Calculated properties

Crystal & Space group & Method & Remark & E_f [eV/atom] & measured \\
\hline
BP & #187 & DFT (PBEsol) & - & 0.78 & BP (cubic, F-43m): formation enthalpy -27.6 kcal/mol (298 K) \\
LaB2C2 & #127 & PET-OMAD-S (machine-learned potential) & - & -0.35 & - \\
Nb3MoN4 & #187 & DFT (r2SCAN) & - & -1.03 & - \\
ZrMoN & #156 & MACE-MPA-0 (machine-learned potential) & - & -0.70 & - \\
InB2N2P & P3m1 & PET-OMat-S (machine-learned potential) & - & -0.09 & - \\
TaMoCS & #156 & DFT (r2SCAN) & - & -0.44 & - \\
TaInN2 & #156 & DFT (PBEsol) & - & -0.39 & - \\
ordered Zr0.75Hf0.25 & #221 & PET-OMAD-S (machine-learned potential) & - & 0.04 & - \\
LaAl2Ge2 & #164 & DFT (PBE) & doubtful: it includes the strain energy of another functional's geometry & -0.47 & - \\
ordered Zn0.5Cd0.5Se & #8 & DFT (PBEsol) & - & -0.59 & - \\
L12 Pt3Sn & Pm-3m & DFT (PBEsol) & - & -0.40 & formation enthalpy -200.8 kJ/mol (298 K, direct calorimetry) \\
ZrTaGe2 & #123 & DFT (r2SCAN) & - & -0.38 & - \\
AuZnAs & F-43m & LAK & - & 0.07 & - \\
ordered AlAs0.75Sb0.25 & #121 & PET-OMAD-S (machine-learned potential) & - & -0.34 & - \\
HfNbC & #160 & PET-MAD-S 1.6 (machine-learned potential) & - & -0.67 & - \\
ZrWN & P3m1 & PET-MAD-S 1.6 (machine-learned potential) & - & -0.67 & - \\
TiNbCN & #123 & DFT (PBEsol) & - & -1.22 & - \\
ordered Zr0.5Ti0.5Ge & #166 & DFT (PBE) & - & -0.60 & - \\
ordered Sc0.5Al0.5N & #129 & DFT (PBEsol) & - & -1.67 & - \\
LiN3 & #166 & r²SCAN+D3(BJ) & doubtful: it includes the strain energy of another functional's geometry & -0.19 & LiN3 (C2/m): formation enthalpy 0.028 eV/atom (298 K) \\
BaCd2Sb2 & #164 & DFT (PBE) & - & -0.55 & - \\
In2GaP3 & #119 & PET-OMAD-S (machine-learned potential) & - & -0.25 & - \\
TaTiC2 & #187 & DFT (PBE) & - & -0.62 & - \\
Ba3Sr & Fm-3m & DFT (PBEsol) & - & 0.00 & - \\